KSnP (space group P63mc, #186), cell parameters taken from KSnAs | r2SCAN | ⟨dNN⟩: 2.885 Å | average nearest-neighbor distance at the 3-coordinate P site: 2.690 Å
RuCo2NiSi8 (space group R3m, #160) | PET-OMAD-S (machine-learned potential) | mean atomic volume: 13.1 Å³ per atom
Zn3PAs (space group Pmm2, #25) | PBE+D3 | DOS within ~0.2 eV of EF: 0.109 states/eV per atom
Rh3Si2 (space group P-3m1) | PBEsol | DOS within ~0.2 eV of EF: 0.244 states/eV per atom
Cu3NbSe3S (space group R3m, #160) | r2SCAN | hole eff. mass (directional harmonic avg.): 0.639 m_e
SnCdSe2 (space group P4/mmm), +2.4% uniaxial strain along [001] | PBE | strain energy Es: 4.166 meV/atom | axial stress under uniaxial loading (tensile positive): 2.065 GPa
ferruccite (NaBF4) (space group Cmcm, #63), +0.5% biaxial strain parallel to (100) | PBEsol | mean atomic volume: 12.1 Å³ per atom; vs experimental value: unstrained NaBF4 (Cmcm): volume = 12.11 Å³/atom (diffraction)
MoGePt (space group I4mm, #107) | PBEsol | formation energy per atom: -0.13 eV per atom
PbSi2C2Sn (space group Imm2, #44) | PET-OMAD-S (machine-learned potential) | softest optical mode frequency at q = 0 (negative if unstable): -34.93 cm⁻¹
Sc2InGaO6 (space group P-3m1, #164) | PBEsol | hole eff. mass (directional harmonic avg.): 0.653 m_e
NbMo2ReS8, sheet, biaxial strain ε∥ = +3% | PBE | theoretical minimum direct band gap: 0.938 eV
K2TaVO6 (space group P4/mmm, #123) | r2SCAN | mean atomic volume: 11.9 Å³ per atom
LiZnBiS4 (space group I-4), at 0.5 GPa | MACE-MPA-0+D3(BJ) (machine-learned potential) (remark: doubtful: it relaxed to a cell whose proportions differ from the given one's by over 8%) | elastic stiffness c44: 22.76 GPa | Poisson's ratio (Voigt–Reuss–Hill average): 0.346 | polycrystalline P-wave velocity: 3.671 km s⁻¹ | polycrystalline transverse sound velocity: 1.782 km s⁻¹ | Debye temperature ΘD from the average sound velocity: 213.9 K
Zn6S5Se (space group P-4m2, #115) | Stillinger-Weber (force field) | bulk modulus K: 80 GPa
Ga2NAs (space group P-4m2) | PBEsol | energy relative to the Pmn21 phase: 108.1 meV/atom
gamma-TeO2 (space group P212121, #19), -1.5% biaxial strain parallel to (001) | MACE-MPA-0 (machine-learned potential) | mean atomic volume: 16.6 Å³ per atom; vs experimental value: unstrained TeO2 (P212121): volume = 15.23 Å³/atom (diffraction)
B1 AlN, under +3.6% shear between [001] and [110] | r2SCAN | theoretical electronic band gap: 4.95 eV; vs experimental value: unstrained AlN (adamantine, P63mc): band gap = 6.2 eV (300 K)
Zn2PCl (space group P3m1, #156), -2.4% biaxial strain parallel to (0001) | PBE+D3(BJ) | unit cell dimension a: 3.865 Å | lattice constant c: 6.595 Å | crystallographic density Dx: 3.837 g/cm^3 | ⟨dNN⟩: 2.318 Å | minimum first-shell distance around Cl: 2.522 Å | maximum distance from Cl to its first-shell neighbors: 2.522 Å
CsO (space group Immm), +1% uniaxial strain along [001] | PBEsol | electron effective mass m*: 0.56 m_e
Li2O (space group Pn-3m) | revPBE | mean atomic volume: 12.7 Å³ per atom; vs experimental value: Li2O (Fm-3m): volume = 8.23 Å³/atom (diffraction)
Sc2PBr3 (space group P4/mmm, #123) | BLYP | DOS within ~0.2 eV of EF: 0.428 states/eV per atom | G_VRH: 29.31 GPa | VRH Young's modulus: 73.78 GPa | elastic stiffness c11: 106.0 GPa | elastic stiffness c12: 27.26 GPa | elastic stiffness c13: 12.05 GPa
Co (space group Fm-3m) | r2SCAN | DOS within ~0.2 eV of EF: 0.687 states/eV per atom | average Fermi velocity: 5.366 10⁵ m/s | spin polarization near the Fermi level: -65.23 % | maximum local spin moment: 1.952 μB; vs experimental value: Co (cubic close-packed (fcc), nanocrystalline, Fm-3m): ordered moment = 1.8 μB (film, 21.6 nm, for Co, 300 K, SQUID magnetometry)
Cd2PI (space group R3m, #160), uniaxial [1-100] strain of +2% | PET-OMat-S (machine-learned potential) | mean atomic volume: 34.1 Å³ per atom
LiNbCl6 (space group R-3, #148), uniaxial [0001] strain of -1.6% | PET-OMat-S (machine-learned potential) | strain energy Es: 0.505 meV/atom | axial stress under uniaxial loading (tensile positive): -0.396 GPa
ordered Ga0.8Al0.2As (space group I-4m2, #119) | PBE | formation energy per atom: -0.38 eV per atom
CaCdAsBr (space group Pmm2, #25), at 1 gigapascals | PBE | theoretical electronic band gap: 1.13 eV
NbSn2STe4Se, sheet | PBEsol | theoretical electronic band gap: 0.00 eV
CrTi2VC4 (space group C2/m, #12), +0.8% biaxial strain parallel to (100) | r2SCAN | maximum distance from Ti to its first-shell neighbors: 2.146 Å | strain perpendicular to the (100) plane: -0.461 %
Ge7SSe3Te3 (space group Cm, #8) | r2SCAN | crystallographic density Dx: 5.481 g/cm^3 | ⟨dNN⟩: 2.588 Å | unit cell dimension a: 13.68 Å | b-axis length: 5.822 Å | lattice constant c: 9.028 Å | ∠(a, c) of the conventional cell: 102.1 °
BiTeCl, sheet, +1.6% uniaxial strain along a shortest lattice vector, other dimensions held | HSE06+D3(BJ) | theoretical electronic band gap: 2.42 eV
SrS (space group Fm-3m, #225), cell parameters taken from SrSe | LDA | theoretical minimum direct band gap: 2.885 eV; vs experimental value: unstrained SrS (NaCl type, Fm-3m): smallest direct gap = 4.83 eV (single crystal, 2 K, direct gap at X point)
PtAg3 (space group Pm-3m) | r2SCAN | DOS within ~0.2 eV of EF: 0.256 states/eV per atom | average Fermi velocity: 9.493 10⁵ m/s